With r2SCAN+rVV10, we obtain for rhombohedral Sc4PdNi2Cu in R-3m ((10-10) biaxial strain, ε = +1%) an atomic volume of 16.5 Å³ per atom.

With PET-MAD-S 1.6 (machine-learned potential), we obtain for rock-salt vanadium(IV) carbide in Fm-3m an atomic volume of 8.9 Å³ per atom. When it is measured, the volume is 9.14 Å³/atom (diffraction).